First-principles data

| compound | symmetry | functional | volume [Å³/atom] | experiment |
|---|---|---|---|---|
| B<sub>4</sub>Sb<sub>3</sub>P | No. 215 | DFT-PBE | 17 | - |
| HfIrSi<sub>2</sub> | No. 31 | DFT-PBE | 15 | - |
| ordered In<sub>0.5</sub>Ga<sub>0.5</sub>S | No. 160 | PBE+D3(BJ) | 24 | - |
| InN | F-43m | DFT-PBEsol | 16 | InN (P63mc): volume = 15.39 Å³/atom (diffraction) |
| HfNbGe<sub>2</sub>O<sub>8</sub> | No. 89 | MACE-MPA-0 (machine-learned potential) | 10 | - |
| TiMoP<sub>2</sub> | No. 44 | DFT-PBE | 15 | - |
| SnGeO4 | Cmmm | DFT-PBE | 11 | - |
| Ni2Ge | P63/mmc | MACE-MPA-0 (machine-learned potential) | 12 | - |
| ordered Li<sub>9</sub>Si<sub>3.5</sub>Ge<sub>0.5</sub> | No. 156 | PET-OMat-S (machine-learned potential) | 15 | - |
| zinc-blende CdSe | - | DFT-PBE | 30 | CdSe (P63mc): volume = 28.05 Å³/atom (diffraction) |
| ordered Na<sub>0.5</sub>Li<sub>0.5</sub>Ta<sub>0.5</sub>Nb<sub>0.5</sub>O<sub>3</sub> | No. 146 | DFT-PBE | 13 | - |
| NaBiS2 | Fdd2 | MACE-MPA-0 (machine-learned potential) | 25 | - |
| ordered Sc<sub>0.75</sub>In<sub>0.25</sub>N | No. 166 | DFT-PBE | 12 | - |
| NbW | No. 67 | PET-OMAD-S (machine-learned potential) | 17 | - |
| L12 AuCu<sub>3</sub> | - | SevenNet-0 (machine-learned potential) | 13 | volume = 13.08 Å³/atom (diffraction) |
| BaZrAl<sub>4</sub>Si<sub>2</sub>Ge<sub>2</sub> | No. 10 | DFT-PBE | 22 | - |